DFT results

monoclinic Ag₂SiSe₃ (space group P2₁/c) / HISS+SOC / computed E_g: 2.16 eV
(010)-oriented monoclinic BiAgBaSe₃ surface (space group P2₁/m), slab thickness = 8.5 Å / HSE06 hybrid DFT / computed E_g: 2.11 eV
RbSnCl3 (space group P21/m), (100) surface, 11.0 Å film / HSE06 hybrid DFT / computed E_g: 4.25 eV
(100)-oriented orthorhombic La₂Mg surface (space group Cmcm), slab thickness = 7.6 Å / r2SCAN meta-GGA / computed E_g: 0.00 eV
(100)-oriented orthorhombic Mo₄W₃Ta surface (space group Immm), slab thickness = 7.9 Å / HISS / computed E_g: 0.00 eV
monoclinic Pd₃PtSe₈ (space group C2/m), freestanding sheet, 1 layer thick / HSE06+D3(BJ) / computed E_g: 1.14 eV
(110)-oriented tetragonal Al₄PtRh₃ surface (space group P4/mmm), slab thickness = 8.3 Å / DFT (PBEsol) / computed E_g: 0.00 eV
(101)-oriented tetragonal WV₈ surface (space group I4/mmm), slab thickness = 8.5 Å / HSE06 hybrid DFT / computed E_g: 0.00 eV
Mg6InBi5 (space group P-1), (010) surface, 19.6 Å film / vdW-DF-cx / computed E_g: 0.00 eV
SrSnF6 (space group Fm-3m), (001) surface, 17.5 Å film / HSE06 hybrid DFT / computed E_g: 7.44 eV
(110)-oriented monoclinic CaLi₂I₄ surface (space group C2/m), slab thickness = 17.3 Å / LAK / computed E_g: 4.32 eV
(001)-oriented monoclinic Ga₄SiO₈ surface (space group C2/m), slab thickness = 15.1 Å / HSE06 hybrid DFT / computed E_g: 2.90 eV
FePt5Zn4 (space group P4/mmm), (110) surface, 4.0 Å film / HSE06 hybrid DFT / computed E_g: 0.00 eV
(100)-oriented monoclinic Ag₃CsSe₂ surface (space group C2/m), slab thickness = 7.6 Å / GW (G₀W₀@r²SCAN) / computed E_g: 1.69 eV
monoclinic Cd₂BaCs₂S₄ (space group C2/m) / B1WC / computed E_g: 2.82 eV
MgZr4Zn (space group P4/mmm), (110) surface, 8.9 Å film / DFT (PBEsol) / computed E_g: 0.00 eV
(11-20)-oriented hexagonal Hf₄GeC₂P surface (space group P-6m2), slab thickness = 8.3 Å / rev-vdW-DF2 / computed E_g: 0.00 eV
(100)-oriented tetragonal Pb₅SSe₄ surface (space group I4/m), slab thickness = 9.6 Å / HSE06 hybrid DFT / computed E_g: 1.53 eV
(11-20)-oriented rhombohedral SnIn₂SrO₆ surface (space group R-3), slab thickness = 8.3 Å / HSE06 hybrid DFT / computed E_g: 3.30 eV
tetragonal MnW₄ (space group I4/m) / HSE06 hybrid DFT / computed E_g: 0.00 eV
(11-20)-oriented hexagonal GaPt₂Mg₄Si surface (space group P-6m2), slab thickness = 10.8 Å / r²SCAN+SOC / computed E_g: 0.00 eV
(11-20)-oriented ζ-Ti₄N₃ surface, slab thickness = 5.9 Å / optPBE-vdW / computed E_g: 0.00 eV
monoclinic Al₅Ni₄Co (space group C2/m) / HSE06 hybrid DFT / computed E_g: 0.00 eV
AgInSTe (space group Cc), (010) surface, 8.6 Å film / HSE06 hybrid DFT / computed E_g: 2.09 eV
(001)-oriented orthorhombic IrTiGe surface (space group Pnma), slab thickness = 14.7 Å / r2SCAN meta-GGA / computed E_g: 0.00 eV [experimental value: bulk IrTiGe (Pnma): band gap = 0 eV (a metal, no gap)]
anatase-type TaNO / PBE0 / computed E_g: 3.32 eV [experimental value: TaNO (P21/c): band gap = 2.4 eV (powder, metal-loaded photocatalyst)]
(101)-oriented tetragonal Sn₂Pd₄La surface (space group I4/mcm), slab thickness = 11.7 Å / HSE06 hybrid DFT / computed E_g: 0.00 eV
tetragonal Al₄ScY₃ (space group P4/mmm) / HSE06 hybrid DFT / computed E_g: 0.00 eV
rhombohedral Sn₂VS₆ (space group R-3) / r2SCAN meta-GGA / computed E_g: 0.00 eV
orthorhombic Ga₂TiZr₅C₂ (space group Amm2) / HSE06 hybrid DFT / computed E_g: 0.00 eV
Ti4Co3IrGe4 (space group Pm) / r2SCAN meta-GGA / computed E_g: 0.00 eV
(100)-oriented tetragonal PoGa₂Se₄ surface (space group I4/m), slab thickness = 11.3 Å / HSE06 hybrid DFT / computed E_g: 1.76 eV